Computed values

crystal; symmetry; system; theory; remark; result; observed
WCa2TeO8; I-4; (100) biaxial strain, ε = -1%; DFT (PBEsol); -; mean electron effective mass 1.12 m_e; -
cubic perovskite strontium tin oxide; -; -; rigid-ion Morse (force field); -; volume 13.5 Å³/atom; SrSnO3 (Pnma): volume = 13.13 Å³/atom (diffraction)
MgI2; R-3m; -; DFT (LDA); without LO-TO splitting; highest zone-center phonon frequency 270 cm-1; -
ordered In0.5Al1.5O3; R3; constrained to the InGa3O6 lattice; DFT (LDA); doubtful; hole mass (harmonic mean over directions) 3.572 m_e; -
L12 MnPt3; -; -; DFT (PBE); -; "elastic constant C12 173.1 GPa; elastic constant C44 115.1 GPa; largest spin moment on one atom 3.807 μB; Drude plasma energy (mean over directions) 5.949 eV; resistivity times mean free path, ρλ (mean over directions) 7.721 10⁻¹⁶ Ω m²; Poisson's ratio (Hill average) 0.314"; ordered moment = 3.6 μB (Cu3Au type, for Mn, 77 K, atomically ordered)
Fe6MgGe6; P6/mmm; -; DFT (PBE); -; net magnetic moment 0.00 μB/atom; -
Zn2SSe; P3m1; -; DFT (PBE); -; calculated smallest direct gap 1.385 eV; -
SrCaTi2O6; I4mm; -; rev-vdW-DF2; -; mean electron effective mass 0.60 m_e; -
elemental selenium (Se); Pmc21; external pressure of 4 GPa; DFT (PBEsol); -; density 6.336 g/cm³; Se (gray (metallic), hexagonal, P3121) at ambient pressure: density = 4.81 g/cm³ (293 K)
Sn3MgO4; Amm2; +0.8% biaxial strain in the (001) plane; PBE0@PBE; -; calculated band gap 2.23 eV; -
mercury(II) sulfate (HgSO4); F-43m; -; DFT (LDA); -; mean electron effective mass 0.47 m_e; -
ordered Sn0.5Si0.5O2; Cmmm; (010) biaxial strain, ε = -1.2%; MACE-MPA-0 (machine-learned potential); -; volume 10.0 Å³/atom; -